Computed values

At the GGA-PBEsol level, AgAuSnO2 (C2/c) shows a lowest optical phonon at the zone centre (negative if imaginary) of 19.18 cm⁻¹.

According to GW (G0W0 from r2SCAN), Ge2Sn3ZnO6 (P4mm) has a calculated band gap of 1.39 eV.

According to WC, orthorhombic In₅GaSb₆ (C222) (remark: doubtful: it includes the strain energy of another functional's geometry) has a formation energy of -0.08 eV/atom.

At the r2SCAN+D3(BJ) level, C10H18Br2N4S2Sn (P-1) (-2.4% uniaxial strain along [010]) (remark: doubtful: the cells may differ in a second way, such as a distortion that only some of them made, so their differences needn't come from the stated change) shows a lattice constant a of 6.972 Å, a lattice constant c of 8.671 Å, a density of 2.196 g/cm³, a shortest distance from Br to its first shell of neighbours of 2.386 Å, a longest distance from Br to its first shell of neighbours of 2.386 Å and a mean transverse strain of 0.299 %. In the lab, C10H18Br2N4S2Sn (P-1) shows a = 8.641, b = 7.236, c = 7.337 Å (293 K, X-ray diffraction, on the paper's own axes).

At the r2SCAN+D3(BJ) level, trigonal InSiTe₃ (P-31m) (under biaxial strain of -0.5% in the (0001) plane) shows a volume of 31.1 Å³/atom.

At the sX-LDA level, tetragonal LiZn₂AlSe₄ (I-4) shows a calculated smallest direct gap of 2.948 eV and a hole mass (harmonic mean over directions) of 0.476 m_e.

At the B3PW91 level, orthorhombic ScB₃N₄ (Amm2) (ordered, space group Ima2) shows an onset of strong absorption (10 per μm) of 2.245 eV, a reflectance at 589 nm of 23.45 %, a refractive index at 589 nm of 2.874, an extinction coefficient at 589 nm of 0.093 and a refractive index at 193 nm of 2.551.

According to HSE, tetragonal Ga₇NP₆ (I-4m2) has a calculated band gap of 1.68 eV.

At the GGA-PBEsol level, rhombohedral Ag₈In₃Sn (R3m) shows a lowest optical phonon at the zone centre (negative if imaginary) of -49.77 cm⁻¹.

According to HSE, monoclinic BaSrCdLaTe₄ (P2/m) (remark: doubtful: the average over energy may be far from the value at the Fermi level itself, and can even change the other way) has a density of states within about 0.4 eV of the Fermi level of 0.400 states/eV per atom.

At the DFT-LDA level, CsBaP (F-43m) shows a bulk modulus of 25 GPa.

At the GGA-PBEsol level, rhombohedral KBrF₆ (R-3m) shows a volume of 15.4 Å³/atom.

At the r²SCAN level, rhombohedral Ti₇Ni₆ (R-3m) shows a volume of 13.5 Å³/atom.

At the PET-OMat-S (machine-learned potential) level, MgCuAgI4 (C2) shows a volume of 36.4 Å³/atom.

According to HSEsol, orthorhombic Ru₆Ag₆CuNi₃ (Fmm2) has a calculated band gap of 0.00 eV.

According to optB88-vdW, monoclinic C₂CuN₂Se₂ (C2/m) has a density of states within about 0.2 eV of the Fermi level of 0.385 states/eV per atom and a largest spin moment on one atom of 0.000 μB.